Computed values

Zr$_7$N$_8$ (P$\bar{1}$, no. 2) by r2SCAN => shear modulus 153 GPa, Young's modulus 377 GPa
chalcopyrite MgSiN2 (I-42d) by r2SCAN+rVV10 => shear modulus 106 GPa, Young's modulus 267 GPa [measured: MgSiN2 (Pna21): shear modulus 113 GPa (powder), Young's modulus 281 GPa (powder)]
HfTiMn3Al (R3m) by r2SCAN => shear modulus 84 GPa, Young's modulus 187 GPa
Ti$_{18}$TaFeC$_{20}$ (I4/m, no. 87) by r2SCAN => shear modulus 194 GPa, Young's modulus 467 GPa
Ni$_4$SbAs$_3$ (Cmcm, no. 63) by r2SCAN => shear modulus 55 GPa, Young's modulus 146 GPa
VMo$_2$O$_5$ (P$\bar{1}$, no. 2) by r2SCAN+U => shear modulus 71 GPa, Young's modulus 188 GPa
Li$_2$Ni$_5$MnO$_8$ (Cmcm, no. 63) by r2SCAN+U => shear modulus 95 GPa, Young's modulus 240 GPa
WRh (Pmma, no. 51) by r2SCAN => shear modulus 151 GPa, Young's modulus 390 GPa
NaLi$_3$Hg$_2$O$_4$ (Pm, no. 6) by r2SCAN => shear modulus 15 GPa, Young's modulus 39 GPa
Ba$_4$Ru$_3$O$_{12}$ (R$\bar{3}$m, no. 166) by r2SCAN => shear modulus 54 GPa, Young's modulus 140 GPa
ReB2 (R-3m) by r2SCAN => shear modulus 290.7 GPa, Young's modulus 682 GPa [measured: ReB2 (P63/mmc): Young's modulus 712 GPa (polycrystal, nanoindentation); ReB2 (hexagonal ReB2 type, P63/mmc): shear modulus 273 GPa (295 K, resonant ultrasound spectroscopy)]
NiCr$_2$GeO$_6$ (R3, no. 146) by r2SCAN+U => shear modulus 121 GPa, Young's modulus 308 GPa
Cu$_2$GeO$_4$ (I4$_1$/a, no. 88) by r2SCAN+U+rVV10 => shear modulus 44 GPa, Young's modulus 119 GPa
K4Al3Si3O12 (P-43n) by r2SCAN => shear modulus 35 GPa, Young's modulus 86 GPa
Ru$_3$Ir (Pm$\bar{3}$m, no. 221) by r2SCAN => shear modulus 231 GPa, Young's modulus 567 GPa
Zr$_5$Al$_2$C$_3$ (R$\bar{3}$m, no. 166) by r2SCAN => shear modulus 107 GPa, Young's modulus 256 GPa
Mo$_2$B$_2$O$_9$ (Pm, no. 6) by r2SCAN => shear modulus 29 GPa, Young's modulus 65 GPa
Co$_2$Sn$_3$Te$_3$ (R$\bar{3}$, no. 148) by r2SCAN => shear modulus 56 GPa, Young's modulus 136 GPa
ZnCrO3 (P-1) by r2SCAN+U => shear modulus 65 GPa, Young's modulus 173 GPa
CuFeO(OH)2F (P1) by r2SCAN+U+rVV10 => shear modulus 58 GPa, Young's modulus 151 GPa
GaO (Pbca, no. 61) by r2SCAN+rVV10 => shear modulus 49 GPa, Young's modulus 121 GPa
CaCrSb (P4/nmm) by r2SCAN+rVV10 => shear modulus 34 GPa, Young's modulus 84 GPa
MnBe3 (I4/mmm) by r2SCAN => shear modulus 134 GPa, Young's modulus 316 GPa
Mn5As2Te2 (P-4m2) by r2SCAN+rVV10 => shear modulus 19 GPa, Young's modulus 47 GPa
Li$_2$Pt$_5$Al (Pbam, no. 55) by r2SCAN => shear modulus 75 GPa, Young's modulus 197 GPa
CuMn$_2$AlTe$_4$ (I$\bar{4}$2m, no. 121) by r2SCAN => shear modulus 18 GPa, Young's modulus 48 GPa
Ti$_2$MnN (P6$_3$/mmc, no. 194) by r2SCAN => shear modulus 103 GPa, Young's modulus 245 GPa
SrSnN2 (R-3m) by r2SCAN+rVV10 => shear modulus 83 GPa, Young's modulus 209 GPa
Fe$_4$CoSiB$_2$ (I4/mcm, no. 140) by r2SCAN => shear modulus 110 GPa, Young's modulus 281 GPa